First-principles data

At the DFT-PBEsol level, tetragonal Al2Mg (I4/mmm) shows a ρ of 2.40 g/cc and a total DOS at the Fermi energy of 0.42 per eV per atom.
According to r2SCAN+rVV10, Ca4BiAsI2 (R-3m) has a formation energy from the elements of -1.49 eV per atom.
According to DFT (r2SCAN), rhombohedral B2O6PbPo (R-3) has a DOS effective mass of electrons mde of 1.97 m₀, a minimum directional electron effective mass of 0.76 m₀, a maximum directional electron effective mass of 1.40 m₀, a vertical energy gap from the conduction band edge to the next band up of 0.79 eV, a hole DOS mass of 0.86 m₀ and a minimum eigenvalue of the hole effective-mass tensor of 0.60 m₀.
As measured, Cs2HfI6 (Fm-3m) has a volume of 43.46 Å³/atom (diffraction). At the DFT (r2SCAN) level, trigonal Cs2HfI6 (P-3m1) shows a volume per atom of 45.7 A^3/atom.
According to DFT (r2SCAN), wurtzite GaN (P63mc) (temperature: 300, carriers: holes, doping: 18) has a POP share of the total hole scattering rate at room temperature (pure crystal) of 63 %, a σ (AMSET, p = 10¹⁸ cm⁻³, T = 300 K) of 7.00 S/cm, a deformation potential E_def of the valence band of 2.0 eV, an ε∞ (AMSET input) of 5.4, a static relative permittivity supplied to AMSET of 9.9 and an effective polar phonon frequency in energy units of 91 meV.
At the r2SCAN+rVV10 level, RbLuI3 (P63/mmc) shows a formation energy from the elements of -1.42 eV per atom.
According to r2SCAN, of the electrons alone, at long wavelengths, TlScS2 (R-3m) has a n of 2.799 and a refractive index anisotropy (Δn) of 0.153.
Measurements on OSn (P4/nmm) find a smallest direct gap of 2.27 eV. According to hybrid DFT (HSE06), alpha-OSn has a calculated minimum direct band gap of 2.64 eV.
As measured, As2O3 (senarmontite type, Fd-3m) has a static permittivity of 3.3. At the HSE06+D3 level, claudetite II (As2O3) shows an ε(0) of 7.0.
According to DFT (r2SCAN), Na3Ba2N (P-3m1) has a formation energy from the elements of -0.29 eV per atom.
According to DFT (r2SCAN), orthorhombic IrNiRh (Imm2) has a magnetic moment per atom of 0.00 μB per atom.
At the r2SCAN, of the electrons alone, at long wavelengths level, monoclinic F6Rb3Tl (P21/c) shows a n of 1.458 and a refractive index anisotropy (Δn) of 0.007.
At the DFT (r2SCAN) level, antiperovskite Mn3SnN (Pm-3m) shows a formation energy from the elements of -0.33 eV per atom.
At the phonons alone in PBEsol, at 300 K level, SrSnAs (P4/nmm) shows an electron MFP at room temperature of 6.5 nm.
According to hybrid DFT (HSE06), Sc(CN2)F (C2/c) has a magnetic moment per atom of 0.00 μB per atom.
At the r2SCAN, for the best-conducting or the mean polarisation level, orthorhombic Li4Si4Y3 (Immm) shows a lowest plasmon energy for the electric field along the most conductive direction or averaged over directions of 14.55 eV.
According to hybrid DFT (HSE06), Rb2ScNpO6 (Fm-3m) has a calculated minimum direct band gap of 2.85 eV.
According to r2SCAN+rVV10, elpasolite Cs2F6KY has a formation energy from the elements of -3.64 eV per atom.
According to DFT (r2SCAN), tetragonal BKN2Na2 (I4/mmm) has an ε∞ of 3.01, a wavenumber of the softest optical phonon of 90 cm⁻¹, a top of the phonon spectrum at Γ with the LO–TO correction applied of 1766 cm⁻¹ and a Pekar factor 1/ε∞ − 1/ε_0 of 0.220.
At the DD-RSH-CAM level, hexagonal Al2CaP2 (P63/mmc) shows a calculated Eg^dir − Eg (DD-RSH-CAM) of 1.60 eV.
According to DFT (r2SCAN), trigonal CoH6K2Li (P-3m1) has a formation energy from the elements of -0.38 eV per atom.
At the hybrid DFT (HSE06) level, TiNF (Imma) shows a calculated minimum direct band gap of 2.35 eV, a ρ of 3.56 g/cc and an energy above the lowest-energy combination of other phases of 194 meV/atom.
At the r2SCAN, of the electrons alone, at long wavelengths level, orthorhombic As2Na2Pd (Cmcm) shows a n of 3.528 and a refractive index anisotropy (Δn) of 0.930.
According to DFT (r2SCAN), orthorhombic Ge2Y (Cmcm) has a volume per atom of 21.5 A^3/atom.
At the DFT-PBEsol level, RuCu2AlSi (P4/nmm) shows a magnetic moment per atom of 0.00 μB per atom.
At the r2SCAN+rVV10 level, orthorhombic CrITe2 (Cmcm) shows a calculated band gap Eg of 0.26 eV.
At the HSE06, on the structure from r2SCAN level, rhombohedral NaO3Ta (R-3) shows an ε∞ (HSE06) of 3.35.
According to DFT (r2SCAN), rhombohedral AlBi2O6Sc (R3) (remark: without LO-TO splitting) has a highest-frequency Γ mode without LO–TO splitting of 714 cm⁻¹.
According to r2SCAN+rVV10, orthorhombic Br2InOSc (Pmmn) has a ρ of 4.46 g/cc and a cohesive energy per atom of 4.62 eV per atom.
At the DFT (r2SCAN) level, orthorhombic Ba2Br6Ca (Immm) shows a calculated band gap Eg of 4.85 eV.
According to DFT (r2SCAN), tetragonal K2Na4S3 (I4/mmm) has a volume per atom of 24.9 A^3/atom.
According to DFT-PBEsol, rhombohedral Au4Sn5 (R3m) has a volume per atom of 23.2 A^3/atom.